Simulation summary

When α-SnS (space group Pnma) (+0.5% uniaxial strain along [001]) is calculated with revPBE, the calculated energy band gap is 0.80 eV. In the lab, unstrained SnS (Pnma) shows a band gap of 1.01 eV (powder, diffuse reflectance spectroscopy).
When rock-salt ZnO (space group Fm-3m) (+2% uniaxial strain along [110], other dimensions held) is calculated with GW (G0W0 from PBE), the calculated energy band gap is 2.16 eV. Experimentally, unstrained ZnO (wurtzite, P63mc) has a band gap of 3.2 eV.
We ran DFT (PBEsol) on HfGeSi2O8 (space group Pm, No. 6) ((010)-plane biaxial strain: +3%, cell clamped out of plane) and found that its calculated energy band gap is 1.79 eV.
We ran DFT (PBEsol) on ordered Sc0.8Ga0.2N (space group R-3m, No. 166) (using the Sc4InN5 cell parameters) and found that its calculated energy band gap is 0.35 eV.
We ran PBEsol0 on ordered MgS0.5Te0.5 (space group P3m1, No. 156) (-2.4% biaxial strain parallel to (11-20)) and found that its calculated energy band gap is 2.90 eV.
We ran DFT (PBEsol) on TaTiW2 (space group Pmmm) and found that its calculated energy band gap is 0.00 eV.
We ran HSE06@PBE on cubic CsPbCl3 (space group Pm-3m) (+0.8% biaxial strain in the (001) plane) and found that its calculated energy band gap is 2.82 eV.
We ran HSE06@PBE on InGa2N3 (space group P3m1, No. 156) (+2% biaxial strain parallel to (0001)) and found that its calculated energy band gap is 1.41 eV.